DFT results

[SevenNet-l3i5 (machine-learned potential)] Rb2ZnPtCl6 (P-3m1): G_Hill = 4.56 GPa, Young's modulus E in the Hill approximation = 12.52 GPa, c11 = 26.31 GPa, c12 = 11.65 GPa, c13 = 8.09 GPa, c33 = 42.77 GPa
[HSE06@PBE] BaClI (F-43m), on the lattice of SrClI: calculated smallest valence-to-conduction band gap at the same k-point = 5.546 eV
[PET-OMat-S (machine-learned potential)] marcasite-type FeSe2, +1.2% uniaxial strain along [010]: volume = 17 Å3/atom; vs observed: unstrained FeSe2 (Pnnm): volume 16.58 Å³/atom (diffraction)
[DFT (LDA)] Cd2HgF6 (C2/c): heat of formation = -2.3 eV/atom
[PET-OMat-S (machine-learned potential)] TiGa3 (Pm-3m): volume = 16 Å3/atom; vs observed: TiGa3 (I4/mmm): volume 15.67 Å³/atom (diffraction)
[HSEsol] TiSnS4, 2D form, +1.2% biaxial strain in its plane: calculated E_gap = 0.8 eV
[PET-OMat-S (machine-learned potential)] YNi2Ga2C (I4/mmm): bulk elastic modulus = 121 GPa
[optB86b-vdW] ReVS2Se2 (P3m1), at 1.5 GPa: electronic density of states near the Fermi level (within about 0.2 eV) = 0.891 states/eV per atom
[DFT (LDA)] TaNSe (P2_1/c): volume = 14 Å3/atom
[DFT-r2SCAN] wurtzite LiCl: theoretical density = 1.737 g/cm^3, average distance from each atom to its closest neighbor = 2.359 Å, unit-cell parameter a = 3.886 Å, cell parameter along the c axis = 6.197 Å, shortest distance between lithium and a neighbouring atom = 2.359 Å; vs observed: LiCl (Fm-3m): density 2.068 g/cm³ (single crystal, 295 K); LiCl (P63mc): a = 3.852, c = 6.118 Å (film, 223 K, powder X-ray diffraction)
[DFT-PBEsol] HfV2W3 (Cmmm): electronic density of states near the Fermi level (within about 0.2 eV) = 0.995 states/eV per atom
[DFT-PBEsol] RuNiCuAl (P4mm): lowest zone-center optical phonon frequency (negative if imaginary) = 173.0 cm-1
[PET-OMat-S+D3(BJ) (machine-learned potential)] rutile GeO2 (P4_2/mnm), +2% uniaxial strain along [001]: lowest zone-center optical phonon frequency (negative if imaginary) = 141.1 cm-1
[DFT-PBEsol] Sn6C (P-31c) (remark: doubtful): electronic density of states near the Fermi level (within about 0.4 eV) = 0.494 states/eV per atom
[DFT-PBE] BaCaRu2O6 (I-42m): volume = 13 Å3/atom
[RPBE] NaTi2CAs (P4mm), -3.6% uniaxial strain along [100]: strain energy per atom = 7.670 meV per atom, uniaxial stress (tension positive) = -2.866 GPa